| crystal | space group | experiment | theory | remark | result |
|---|---|---|---|---|---|
| CdZn3STe3 | R3m | - | DFT (r2SCAN) | - | mass density 5.430 g cm⁻³; average distance from each atom to its closest neighbor 2.516 Å; lattice parameter a 8.529 Å; unit-cell edge length c 10.54 Å; ⟨d⟩ from the Zn site to its 4 NNs 2.588 Å |
| rhombohedral TiZn3Ga3 | R-3m, no. 166 | - | DFT (r2SCAN) | - | mass density 6.530 g cm⁻³; average distance from each atom to its closest neighbor 2.681 Å; lattice parameter a 5.362 Å; unit-cell edge length c 13.89 Å; ⟨d⟩ from the Ti site to its 12 NNs 2.733 Å |
| chalcopyrite AgAlS2 | I-42d, no. 122 | density = 3.94 g/cm³ (chalcopyrite), a = 5.7, c = 10.26 Å (chalcopyrite, 298 K) | DFT (r2SCAN) | - | mass density 3.903 g cm⁻³; average distance from each atom to its closest neighbor 2.333 Å; lattice parameter a 5.723 Å; unit-cell edge length c 10.34 Å; ⟨d⟩ from the Al site to its 4 NNs 2.256 Å |
| tetragonal Ti4VIr3 | I4/mmm, no. 139 | - | DFT (r2SCAN) | - | mass density 11.60 g cm⁻³; average distance from each atom to its closest neighbor 2.657 Å; lattice parameter a 4.355 Å; unit-cell edge length c 12.37 Å; ⟨d⟩ from the V site to its 8 NNs 2.646 Å |
| tetragonal BaNaN | I4mm, no. 107 | - | DFT (PBEsol) | - | mass density 4.816 g cm⁻³; average distance from each atom to its closest neighbor 2.456 Å; lattice parameter a 3.939 Å; unit-cell edge length c 7.747 Å; average distance from the Na site to its first coordination shell 2.358 Å |
| orthorhombic MgNiAl2 | Cmcm, no. 63 | - | DFT (r2SCAN) | - | mass density 3.672 g cm⁻³; average distance from each atom to its closest neighbor 2.476 Å; lattice parameter a 3.884 Å; b-axis length 9.027 Å; unit-cell edge length c 7.066 Å; ⟨d⟩ from the Mg site to its 13 NNs 2.941 Å |
| orthorhombic Ba4AsBr2Cl3 | Imm2, no. 44 | - | hybrid DFT (HSE06) | - | mass density 3.822 g cm⁻³; average distance from each atom to its closest neighbor 3.177 Å; lattice parameter a 4.813 Å; b-axis length 18.35 Å; unit-cell edge length c 8.762 Å; average distance from Br to its 4 nearest neighbors 3.299 Å |
| trigonal Hg3Zn3S5Se | P3m1, no. 156 | - | DFT (r2SCAN) | - | mass density 6.194 g cm⁻³; average distance from each atom to its closest neighbor 2.398 Å; lattice parameter a 4.012 Å; ⟨d⟩ from the Hg site to its 4 NNs 2.547 Å |
| monoclinic Ge2SeS2 | Cc, no. 9 | - | DFT (PBEsol) | - | mass density 3.253 g cm⁻³; average distance from each atom to its closest neighbor 2.285 Å; lattice parameter a 7.245 Å; b-axis length 15.16 Å; unit-cell edge length c 6.043 Å; lattice angle β of the conventional cell 117.5 degrees |
| trigonal ZrTiSe2Te2 | P3m1, no. 156 | - | r2SCAN+D3(BJ) | - | mass density 5.797 g cm⁻³; average distance from each atom to its closest neighbor 2.688 Å; lattice parameter a 3.771 Å; unit-cell edge length c 12.85 Å; ⟨d⟩ from the Zr site to its 6 NNs 2.776 Å |
| trigonal Ge3S3Se2Te | P3m1, no. 156 | - | r2SCAN+rVV10 | - | mass density 5.018 g cm⁻³; average distance from each atom to its closest neighbor 2.521 Å; lattice parameter a 3.501 Å; unit-cell edge length c 18.70 Å; ⟨d⟩ from the Ge site to its 6 NNs 2.553 Å |
| tetragonal CaLaPrZn | I4/mmm, no. 139 | - | DFT (PBEsol) | - | mass density 5.189 g cm⁻³; average distance from each atom to its closest neighbor 3.251 Å; lattice parameter a 5.373 Å; average distance from La to its 5 nearest neighbors 3.107 Å; average distance from Pr to its 5 nearest neighbors 3.069 Å |
| RuAsTe | P21/c | density = 8.58 g/cm³ (arsenopyrite type, 298 K, X-ray density) | DFT (r2SCAN) | - | mass density 8.437 g cm⁻³; average distance from each atom to its closest neighbor 2.549 Å; lattice parameter a 6.357 Å; b-axis length 6.334 Å; unit-cell edge length c 6.471 Å; lattice angle β of the conventional cell 113.5 degrees |
| rhombohedral Zr3V3Au2 | R32, no. 155 | - | DFT (r2SCAN) | doubtful: two programs disagree under PBEsol | mass density 9.685 g cm⁻³ |
| monoclinic In2Al3N4Sb | Cm, no. 8 | - | DFT (r2SCAN) | - | mass density 5.462 g cm⁻³; average distance from each atom to its closest neighbor 2.021 Å; lattice parameter a 11.10 Å; b-axis length 3.439 Å; unit-cell edge length c 8.703 Å; lattice angle β of the conventional cell 116.7 degrees |
| cubic LiAgS | F-43m, no. 216 | - | DFT (PBEsol) | - | mass density 4.751 g cm⁻³; average distance from each atom to its closest neighbor 2.555 Å; lattice parameter a 5.899 Å; ⟨d⟩ from the S site to its 4 NNs 2.555 Å |
| monoclinic GaIn2SbTe6 | Pm, no. 6 | - | r2SCAN+rVV10 | - | mass density 6.392 g cm⁻³; average distance from each atom to its closest neighbor 2.856 Å; lattice parameter a 7.303 Å; b-axis length 4.185 Å; lattice angle β of the conventional cell 104.6 degrees; ⟨d⟩ from the Ga site to its 6 NNs 2.939 Å |
| tetragonal LaCaSi4 | I-4m2, no. 119 | - | DFT (r2SCAN) | - | mass density 3.759 g cm⁻³; average distance from each atom to its closest neighbor 2.572 Å; lattice parameter a 4.385 Å; unit-cell edge length c 13.39 Å; ⟨d⟩ from the La site to its 12 NNs 3.240 Å |
| orthorhombic Ti6Mn3TlSn2 | Cmmm, no. 65 | - | DFT (r2SCAN) | - | mass density 7.575 g cm⁻³; average distance from each atom to its closest neighbor 2.663 Å; lattice parameter a 4.252 Å; b-axis length 12.76 Å; unit-cell edge length c 7.223 Å; ⟨d⟩ from the Sn site to its 12 NNs 3.042 Å |
| KBa2PO | P4/mmm | - | hybrid DFT (HSE06) | - | mass density 4.285 g cm⁻³; average distance from each atom to its closest neighbor 2.790 Å; lattice parameter a 5.268 Å; unit-cell edge length c 5.037 Å; ⟨d⟩ from the P site to its 12 NNs 3.671 Å |
| rhombohedral Ca2LaP2 | R-3m, no. 166 | - | r2SCAN+D3(BJ) | - | mass density 2.913 g cm⁻³; average distance from each atom to its closest neighbor 2.866 Å; lattice parameter a 4.234 Å; unit-cell edge length c 30.95 Å; ⟨d⟩ from the P site to its 6 NNs 2.923 Å |
| orthorhombic NiCuAl | Imma, no. 74 | - | DFT (r2SCAN) | - | mass density 6.663 g cm⁻³; average distance from each atom to its closest neighbor 2.437 Å; lattice parameter a 4.595 Å; b-axis length 5.071 Å; unit-cell edge length c 6.383 Å; ⟨d⟩ from the Ni site to its 16 NNs 2.804 Å |
| tetragonal Zr4C5 | I4/m, no. 87 | - | DFT (r2SCAN) | - | mass density 5.424 g cm⁻³; average distance from each atom to its closest neighbor 2.243 Å; lattice parameter a 7.530 Å; unit-cell edge length c 4.589 Å; ⟨d⟩ from the Zr site to its 6 NNs 2.326 Å |
| tetragonal HfTe4 | P4/mcc, no. 124 | - | DFT (r2SCAN) | - | mass density 7.095 g cm⁻³; average distance from each atom to its closest neighbor 2.922 Å; lattice parameter a 6.634 Å; unit-cell edge length c 7.328 Å; ⟨d⟩ from the Hf site to its 8 NNs 2.982 Å |
| Nb2Mo2V3CrC4 | I4mm | - | DFT (r2SCAN) | - | mass density 7.492 g cm⁻³; average distance from each atom to its closest neighbor 2.028 Å; lattice parameter a 4.411 Å; unit-cell edge length c 14.37 Å; average distance from Cr to the nearest atom 1.937 Å; average distance from V to the nearest atom 1.969 Å |
| monoclinic Mg6SSe2Te3 | Pm, no. 6 | - | DFT (r2SCAN) | - | mass density 3.420 g cm⁻³; average distance from each atom to its closest neighbor 2.594 Å; lattice parameter a 7.531 Å; b-axis length 4.358 Å; unit-cell edge length c 10.63 Å; lattice angle β of the conventional cell 90.55 degrees |
| Nb4Ru | R-3m | - | DFT (r2SCAN) | - | mass density 9.251 g cm⁻³; average distance from each atom to its closest neighbor 2.760 Å; lattice parameter a 4.591 Å; unit-cell edge length c 13.95 Å; average distance from Nb to its 4 nearest neighbors 2.783 Å |
| Ti2Ni3 | C2/m | - | DFT (r2SCAN) | - | mass density 7.207 g cm⁻³; average distance from each atom to its closest neighbor 2.466 Å; lattice parameter a 8.185 Å; b-axis length 3.581 Å; unit-cell edge length c 5.841 Å; lattice angle β of the conventional cell 133.0 degrees |
| orthorhombic MgCaZn3O5 | Imm2, no. 44 | - | DFT (r2SCAN) | - | mass density 4.422 g cm⁻³; average distance from each atom to its closest neighbor 2.005 Å; lattice parameter a 3.330 Å; b-axis length 3.342 Å; unit-cell edge length c 22.97 Å; ⟨d⟩ from the Ca site to its 4 NNs 2.202 Å |
| trigonal GeSi5C6 | P3m1, no. 156 | - | DFT (r2SCAN) | - | mass density 3.726 g cm⁻³; average distance from each atom to its closest neighbor 1.892 Å; lattice parameter a 3.103 Å; unit-cell edge length c 15.24 Å; ⟨d⟩ from the Ge site to its 4 NNs 1.941 Å |
| montroydite (HgO) | Pnma, no. 62 | density = 11.1 g/cm³ (montroydite), a = 6.613, b = 5.521, c = 3.522 Å (diffraction, on the paper's own axes) | r2SCAN+D3(BJ) | - | mass density 11.08 g cm⁻³; lattice parameter a 6.687 Å |
| rhombohedral BaCuInSn | R3m, no. 160 | - | DFT (r2SCAN) | - | mass density 6.250 g cm⁻³; average distance from each atom to its closest neighbor 2.892 Å; lattice parameter a 4.517 Å; unit-cell edge length c 19.59 Å; ⟨d⟩ from the Cu site to its 6 NNs 2.737 Å |